Simulation summary

r²SCAN run on ordered Sc₀.₅In₀.₅N (P3m1, No. 156), uniaxially strained by -3.6% along [0001] finished: lattice constant a = 3.636 Å, lattice constant c = 15.37 Å, ρ = 5.316 g/cc, mean nearest-neighbor separation = 2.124 Å, shortest N nearest-neighbour distance = 2.079 Å, largest N–ligand distance in the first coordination shell = 2.248 Å
PBEsol+DMFT run on Hf₂V₂SiGe (I4mm, No. 107) finished: largest long-lived d-shell local moment in the paramagnetic state = 0.211 μB, maximum instantaneous local moment of a d shell = 1.852 μB, quasiparticle mass enhancement = 1.201
r²SCAN run on Au₄In₃Sb (Fmmm, No. 69) finished: lattice constant a = 8.032 Å, cell parameter along the b axis = 8.060 Å, lattice constant c = 11.36 Å, ρ = 11.33 g/cc, mean nearest-neighbor separation = 2.828 Å
GGA-PBEsol run on MnAu₅ (Pmmn, No. 59), spin polarization neglected (remark: doubtful: it relaxed to a cell whose proportions differ from the given one's by over 8%) finished: calculated energy band gap = 0.0 eV
BLYP run on TiC (P63/mmc), at 6 GPa finished: cell volume per atom = 11 A^3/atom; vs experiment: TiC (Fm-3m) at ambient pressure: volume 10.13 Å³/atom (diffraction)
r²SCAN run on Ti₅Ir (C2/m, No. 12) finished: minimum Ir–neighbor distance d_min = 2.629 Å
GW (G0W0 from HSE06) run on Cl (Cmce), at 1.5 GPa finished: calculated E_g (direct) = 6.430 eV
r²SCAN run on PbSe (Pm-3m), at 2 GPa finished: lattice constant a = 3.722 Å, ρ = 9.216 g/cc, mean nearest-neighbor separation = 3.223 Å, shortest Pb nearest-neighbour distance = 3.223 Å, largest Pb–ligand distance in the first coordination shell = 3.223 Å, relative volume change = -3.373 %; vs experiment: PbSe (Fm-3m) at ambient pressure: density 8.15 g/cm³ (300 K)
GGA-PBEsol run on Sr₂HfMoO₆ (Fm3̄m, No. 225) finished: ΔE_f = -3.0 eV per atom
GGA-PBEsol run on InAl4As4Sb (I-4m2), +2.4% biaxial strain in the (001) plane, other dimensions held finished: calculated energy band gap = 0.7 eV
MACE-MPA-0 (machine-learned potential) run on Cd3Zn3SSe5 (Cm) finished: Hill shear modulus = 18.78 GPa, aggregate Young's modulus Y (VRH) = 49.99 GPa, Poisson's ratio ν_H in the Hill approximation = 0.331, longitudinal wave velocity of the polycrystalline aggregate = 3.830 km/s, shear sound speed (polycrystalline) = 1.926 km/s, θ_D^el = 216.4 K
MACE-MPA-0 (machine-learned potential) run on MnNi2Li (Fm-3m), on the lattice of MnPd2Li finished: compression modulus = 37 GPa
BEEF-vdW run on TaS₂ (tantalum disulfide) (R3̄m, No. 166), uniaxially strained by -1% along [112̄0] finished: calculated energy band gap = 0.0 eV
optPBE-vdW run on GdPd2Si2 (I4/mmm), -4.5% uniaxial strain along [001] finished: density of states within about 0.2 eV of the Fermi energy = 0.507 states/eV per atom, spin polarization P close to the Fermi level = -17.76 %, largest local spin magnetic moment μ_spin = 6.771 μB, energy difference ΔE with respect to the unstrained lattice = 11.56 meV per atom, uniaxial tensile stress (negative in compression) = -4.868 GPa
MACE-MPA-0 (machine-learned potential) run on La₄Y₄SnGe₃C₂ (Amm2, No. 38) finished: minimum optical phonon frequency ω_min at the Γ point (imaginary modes negative) = 29.88 cm^-1
GGA-PBEsol run on KInI3 (R-3) finished: hole effective mass m_h* harmonically averaged over directions = 0.747 mₑ, Hill shear modulus = 4.53 GPa, aggregate Young's modulus Y (VRH) = 12.29 GPa, stiffness matrix element C11 = 21.24 GPa, stiffness matrix element C12 = 11.03 GPa
HSE06 run on Mg2CrTaN4 (P2/m) finished: calculated energy band gap = 1.5 eV
AM05 run on AgLiCdSiS₄ (I4̄, No. 82) finished: conduction-band effective mass = 0.27 mₑ
r²SCAN run on Na₂CaBe₂F₈ (R3̄m, No. 166) finished: ΔE_f = -3.6 eV per atom
HSE06 run on Magnéli phase V₈O₁₅, uniaxially strained by +0.75% along [010] finished: net magnetization = 0.4 Bohr magnetons per atom
r²SCAN run on Hf3Rh2PtAl3 (P-62m) finished: ΔE_f = -1.0 eV per atom
rev-vdW-DF2 run on AgC₆F₅ (pentafluorophenylsilver) (Cmcm, No. 63) finished: conduction-band effective mass = 1.44 mₑ
GGA-PBEsol run on KAlSnPbO₆ (R3, No. 146) (remark: doubtful: the gap is so narrow that the bands may be inverted) finished: hole effective mass m_h* harmonically averaged over directions = 3.513 mₑ
PBEsol+DMFT run on MoSnS₂Te₂ (P3̄m1, No. 164), fixed ZrSnS₂Te₂ cell finished: calculated energy band gap = 0.0 eV